First-principles data

formula	space group	system	lab value	theory	result
Ga2PSb	P3m1	-	-	DFT-PBEsol	a 4.068 Å; c 6.739 Å; density ρ 5.024 g/cc; mean NN distance 2.434 Å; smallest interatomic separation 2.361 Å
Sn2ZnMgO6	R3	-	-	DFT-PBEsol	a 5.294 Å; c 14.10 Å
BaSi2	P6/mmm	-	a = 4.39, c = 4.83 Å (diffraction)	DFT-PBEsol	a 4.102 Å; c 5.007 Å
AlGa3Mg2O8	Cm	F dopant on an O site (FO) (site 6 of 6), F doping level: 6.25%	-	DFT-PBE	a 10.36 Å; cell parameter along the b axis 5.988 Å; c 5.989 Å; doped-site bond distance d_avg, averaged over the 4 nearest neighbours 2.168 Å; lattice volume change on a per-atom basis 3.007 %